DFT results

| formula | symmetry | case | method | remark | result | experimental value |
|---|---|---|---|---|---|---|
| Si$_2$CGe | P3m1 | -1.2% uniaxial strain along [0001] | DFT-LDA | - | density of electronic states g(E) within roughly 0.2 eV on either side of the Fermi level 0.215 states/eV per atom; average band velocity magnitude at E$_F$ 5.221 10⁵ m/s; strain-induced change in total energy 1.622 meV per atom; uniaxial stress σ (positive in tension) -3.442 GPa | - |
| Ca-Zn-Cu compound CaZn$_2$Cu$_3$ | Cmmm | +3% uniaxial strain along [100], other dimensions held | GGA-PBE | doubtful: the k-mesh, or the interpolation on it, may be too coarse | density of electronic states g(E) within roughly 0.2 eV on either side of the Fermi level 0.448 states/eV per atom | - |
| ordered Cd$_{0.5}$Zn$_{0.5}$S | P3m1 | +3% uniaxial strain along [11-20] | GGA-PBEsol | - | calculated E$_{gap}$ 1.1 eV | - |
| nickel platinum silicide Ni$_3$PtSi$_4$ | Pm | +2.25% shear strain between [100] and [010] | DFT-LDA | - | calculated E$_{gap}$ 0.0 eV | - |
| Al$_3$Sb$_2$As | I$\bar{4}$m2 | - | GGA-PBE | - | mass density 3.959 g/cc; mean nearest-neighbor separation 2.607 angstrom; a-axis lattice constant 4.300 angstrom; lattice parameter c 18.12 angstrom; mean As-site bond distance (CN = 4) 2.543 angstrom | - |
| Ni-Fe compound Ni$_3$Fe | R$\bar{3}$m | -1.5% biaxial strain in the (0001) plane | EAM (force field) | - | strain-induced change in total energy 6.268 meV per atom; mean in-plane stress (negative in compression) -6.497 GPa | - |
| cobalt indium manganese oxide CoIn$_2$MnO$_6$ | P2$_1$/c | - | PBE+U | - | largest local magnetic moment (spin contribution) 3.310 μ_B | - |
| Co-Al-Cd compound Co$_2$Al$_{13}$Cd | Amm2 | - | GGA-PBE | - | distance from cobalt to the furthest atom in its first coordination sphere 2.780 angstrom | - |
| germanium (Ge) | - | at 1.5 GPa | PET-OMAD-S (machine-learned potential) | - | mean atomic volume 22 A^3/atom | Ge (Fd-3m) at ambient pressure: volume = 22.64 Å³/atom (298 K, diffraction) |
| fluorite magnesium difluoride | - | - | PBE+D3 | - | ΔH$_f$ -3.4 eV per atom | MgF2 (P42/mnm): formation enthalpy = -1124 kJ/mol (298 K, fluorine bomb calorimetry) |
| indium gallium aluminum arsenide In$_2$GaAlAs$_4$ | Cm | - | PET-MAD-S 1.6+D3(BJ) (machine-learned potential) | - | ΔH$_f$ -0.4 eV per atom | - |
| lanthanum scandium thallium carbide La$_3$Sc$_3$Tl$_2$C$_2$ | P$\bar{4}$m2 | - | GGA-PBEsol | - | mean atomic volume 23 A^3/atom | - |
| Sc-Ru-Zn compound ScRuZn$_2$ | Fm$\bar{3}$m | - | GGA-PBE | - | density of electronic states g(E) within roughly 0.2 eV on either side of the Fermi level 1.089 states/eV per atom; average band velocity magnitude at E$_F$ 3.304 10⁵ m/s | - |
| barium titanium tin oxide Ba$_3$Ti$_2$SnO$_9$ | Cm | - | mBJ | doubtful | CBM effective mass 1.98 mₑ | - |
| wurtzite SiGe | P63mc | - | GGA-PBE | - | lowest q = 0 optical phonon frequency ν$_{opt}$ (minus sign if imaginary) 70.65 cm^-1 | - |
| As$_2$SeTe$_2$ | C2/m | - | DFT-LDA | - | ΔH$_f$ 0.0 eV per atom | - |
| ScInO3 | R32 | -1.5% biaxial strain in the (0001) plane | GGA-PBE | - | calculated lowest direct bandgap 3.211 eV | - |
| FeNiB2 | I-4m2 | -1.5% biaxial strain in the (110) plane | GGA-PBEsol | - | density of electronic states g(E) within roughly 0.2 eV on either side of the Fermi level 0.596 states/eV per atom; spin polarization near the Fermi level -57.34 %; largest local magnetic moment (spin contribution) 0.903 μ_B; strain-induced change in total energy 6.786 meV per atom; mean in-plane stress (negative in compression) -9.543 GPa | - |
| scandium tantalum germanide ScTaGe$_4$ | F222 | +1.6% uniaxial strain along [100] | GGA-PBE | - | distance from scandium to the furthest atom in its first coordination sphere 2.984 angstrom; mean transverse normal strain -0.262 % | - |
| zirconium titanium niobium nitride ZrTiNb$_4$N$_6$ | C2 | +1.6% biaxial strain in the (001) plane | r2SCAN meta-GGA | - | distance from niobium to the furthest atom in its first coordination sphere 2.315 angstrom; out-of-plane strain normal to (001) -1.617 % | - |
| GeSi2N4 | R3m | +3% uniaxial strain along [0001], other dimensions held | GGA-PBE | - | ε$_s$ 15 | - |
| Cr$_4$TiCN$_4$ | P3m1 | - | WC | - | density of electronic states g(E) within roughly 0.2 eV on either side of the Fermi level 0.727 states/eV per atom; largest local magnetic moment (spin contribution) 0.000 μ_B | - |
| scandium yttrium oxide ScYO$_3$ | P3m1 | - | DFT-LDA | - | calculated lowest direct bandgap 3.979 eV | - |
| scandium gallium aluminum oxide Sc$_2$GaAlO$_6$ | P$\bar{6}$m2 | +2.4% uniaxial strain along [11-20] | MACE-MPA-0 (machine-learned potential) | - | strain-induced change in total energy 3.726 meV per atom; uniaxial stress σ (positive in tension) 4.428 GPa | - |